We ran r2SCAN on PbHf$_{3}$O (Cmcm, no. 63) (-3% biaxial (010) strain at constant perpendicular cell length) (remark: doubtful) and found that its elastic strain energy is 33.16 meV per atom.
When NiAuCu3In (P-6m2) is calculated with HSE06, the theoretical electronic band gap is 0.00 eV.
When Pd$_{3}$Nb$_{4}$ (P6/mmm, no. 191) is calculated with PET-MAD-S 1.6 (machine-learned potential), the elastic constant C$_{44}$ is 71.99 GPa, the Poisson's ratio (Voigt–Reuss–Hill average) is 0.310, the longitudinal wave velocity of the polycrystalline aggregate is 5.537 km s⁻¹, the polycrystalline transverse sound velocity is 2.906 km s⁻¹ and the Debye temperature Θ$_{D}$ from the average sound velocity is 378.7 K.
When Rb8AgAuBr6 (Immm) is calculated with PBEsol, the atomic volume is 40.9 Å^3/atom.
We ran SCAN on Pb$_{2}$ZrCaO$_{6}$ (F$\bar{4}$3m, no. 216) (remark: doubtful) and found that its directionally averaged hole effective mass (harmonic mean) is 1.529 m₀.
We ran PET-OMat-S (machine-learned potential) on NiCrGe (P6$_{3}$/mmc, no. 194) (remark: not the ground state) and found that its ΔH$_{f}$ is -0.12 eV/atom.
We ran r2SCAN on Y$_{3}$Ba$_{7}$O$_{2}$ (Cmmm, no. 65) (fixed Ba$_{7}$In$_{3}$O$_{2}$ cell) and found that its N(E) within ~0.4 eV of E$_{F}$ is 1.338 states/eV per atom, its G$_{VRH}$ is 10.78 GPa, its E$_{Hill}$ is 28.70 GPa, its Poisson's ratio (Voigt–Reuss–Hill average) is 0.332, its longitudinal wave velocity of the polycrystalline aggregate is 2.869 km s⁻¹ and its polycrystalline transverse sound velocity is 1.440 km s⁻¹.
We ran LDA on TiIrCu4 (F-43m) (+2.4% biaxial strain in the (001) plane) and found that its atomic volume is 12.3 Å^3/atom.
When ordered MgS$_{0.25}$Se$_{0.5}$Te$_{0.25}$ (C222, no. 21) (under uniaxial strain of -1.6% in the [001] direction) is calculated with LDA, the theoretical minimum vertical band gap is 2.257 eV.
When AlRh$_{3}$La$_{2}$ (R$\bar{3}$m, no. 166) is calculated with r2SCAN, the lowest zone-center optical phonon frequency (negative if imaginary) is 80.79 1/cm.
When Al$_{4}$InBN$_{6}$ (Cm, no. 8) is calculated with HSE06, the theoretical minimum vertical band gap is 3.726 eV and the median energy of optical transitions is 9.642 eV.
We ran LDA on WZn6 (Fm-3m) and found that its N(E) within ~0.2 eV of E$_{F}$ is 0.562 states/eV per atom.
We ran PBEsol+SOC on SnAgSb (P3m1, no. 156) and found that its N(E) within ~0.2 eV of E$_{F}$ is 0.440 states/eV per atom and its Fermi velocity averaged over the Fermi surface is 8.513 10⁵ m/s.
We ran r2SCAN on MgIn2S3 (P-3m1) (on the lattice of MgY2S3) and found that its elastic constant C$_{33}$ is 121.7 GPa, its elastic constant C$_{44}$ is 35.33 GPa, its Poisson's ratio (Voigt–Reuss–Hill average) is 0.326, its longitudinal wave velocity of the polycrystalline aggregate is 5.026 km s⁻¹, its polycrystalline transverse sound velocity is 2.552 km s⁻¹ and its Debye temperature Θ$_{D}$ from the average sound velocity is 313.0 K.
When AlRh$_{2}$Mn (P4/mmm, no. 123) is calculated with PBEsol, the N(E) within ~0.2 eV of E$_{F}$ is 0.468 states/eV per atom, the Fermi velocity averaged over the Fermi surface is 2.931 10⁵ m/s, the near-E$_{F}$ spin polarization is 74.47 % and the largest single-site spin moment (m$_{max}$) is 3.402 Bohr magnetons.
When Pd$_{7}$Au$_{3}$ (C2/m, no. 12) is calculated with PET-OMAD-S (machine-learned potential), the ΔH$_{f}$ is -0.06 eV/atom.
We ran HSE06 on GaHfMg$_{2}$ (P4/mmm, no. 123) and found that its Debye temperature Θ$_{D}$ from the average sound velocity is 351.1 K.
When CsRbMg2SbP (P-3m1) is calculated with PBEsol, the atomic volume is 34.5 Å^3/atom.
When PbSn4Te5 (R-3m) is calculated with r2SCAN (remark: doubtful), the effective mass of electrons is 0.13 m₀.
When AgCoBa$_{2}$N (P4/mmm, no. 123) is calculated with MACE-MPA-0 (machine-learned potential), the ΔH$_{f}$ is -0.30 eV/atom.
When Ni$_{3}$IrTi$_{3}$Si$_{5}$ (R3m, no. 160) (biaxially strained by +1% in the (0001) plane) is calculated with r2SCAN, the N(E) within ~0.4 eV of E$_{F}$ is 0.424 states/eV per atom, the elastic strain energy is 2.267 meV per atom and the average in-plane normal stress (+ tensile, − compressive) is 2.670 GPa.
When SrZrN2 (I-42d) (at 6 GPa) is calculated with r2SCAN-L, the atomic volume is 16.5 Å^3/atom.
When cubic TiS2 (Fd-3m) (+1% biaxial strain in the (110) plane) is calculated with LDA, the atomic volume is 18.2 Å^3/atom. Measurements on unstrained TiS2 (C2/m) find a volume of 39.12 Å³/atom (diffraction).
When PdGeTe$_{4}$ (P2/m, no. 10) is calculated with r2SCAN+D3(BJ), the ΔH$_{f}$ is -0.13 eV/atom.